Computed values

| Formula | Space group | Functional | Volume [Å³/atom] | measured |
|---|---|---|---|---|
| monoclinic Li2MnO2F | #12 | r²SCAN+U | 8.9 | - |
| orthorhombic Ra2PtI2 | #62 | r²SCAN+rVV10 | 40.7 | - |
| cubic TiRu2Be | #225 | DFT (r2SCAN) | 12.7 | - |
| monoclinic Na3ZnMnO5 | #4 | DFT (r2SCAN) | 13.8 | - |
| RhPtAl2 | Fm-3m | DFT (r2SCAN) | 13.8 | - |
| rhombohedral Li3Lu3As4 | #166 | DFT (r2SCAN) | 19.2 | - |
| orthorhombic Tl2Ag3InTe4 | #26 | r²SCAN+rVV10 | 29.6 | - |
| cubic Pt2ZnAl | #225 | DFT (r2SCAN) | 14.3 | - |
| tetragonal RbMo2F6 | #119 | r²SCAN+U | 18.5 | - |
| hexagonal NdPt2Pb | #194 | DFT (r2SCAN) | 22.1 | - |
| cubic Sr3SbI3 | #221 | r²SCAN+rVV10 | 41.8 | - |
| orthorhombic Er3Ni2Al2Si2 | #38 | DFT (r2SCAN) | 17.6 | - |
| tetragonal Cd4OF6 | #111 | DFT (r2SCAN) | 14.0 | Cd4OF6 (P42/nmc): volume = 13.82 Å³/atom (293 K, diffraction) |
| NaInTe2 | Ibam | r²SCAN+rVV10 | 30.9 | NaInTe2 (I4/mcm): volume = 31.53 Å³/atom (diffraction) |
| monoclinic PbLa3Te3 | #5 | r²SCAN+rVV10 | 32.5 | - |
| tetragonal Na2Ta4W5H11 | #119 | DFT (r2SCAN) | 10.5 | - |
| tetragonal BaCoN | #123 | r²SCAN+rVV10 | 19.5 | - |
| rhombohedral ZnS | #166 | r²SCAN+rVV10 | 20.1 | ZnS (8-layer polytype, P63mc): volume = 19.71 Å³/atom (diffraction) |
| monoclinic ordered ZrI0.5Br1.5 | #11 | r²SCAN+rVV10 | 27.6 | - |
| monoclinic YIn3Cl6 | #4 | r²SCAN+rVV10 | 29.6 | - |
| trigonal YNpIr3In | #164 | DFT (r2SCAN) | 19.1 | - |
| Fe3VS4 | Cc | r²SCAN+rVV10 | 14.9 | - |
| monoclinic Na4ScO2F3 | #12 | DFT (r2SCAN) | 11.9 | - |
| trigonal La8Bi3I8 | #164 | DFT (r2SCAN) | 42.5 | - |
| monoclinic RbAuS3 | #15 | r²SCAN+rVV10 | 26.6 | - |
| Y2MgNi2 | P4/mbm | DFT-PBE | 20.4 | - |
| monoclinic Cu2VO3(PO4) | #8 | DFT (r2SCAN) | 12.0 | - |
| monoclinic WNi4Be | #12 | DFT (r2SCAN) | 11.0 | - |
| monoclinic K2S3O10 | #5 | DFT-PBE | 17.9 | - |
| hexagonal CaThF6 | #174 | DFT (r2SCAN) | 14.8 | - |
| orthorhombic KAgPd2F6 | #31 | DFT (r2SCAN) | 14.6 | - |
| tetragonal K4CrS4 | #114 | DFT-PBE | 30.2 | - |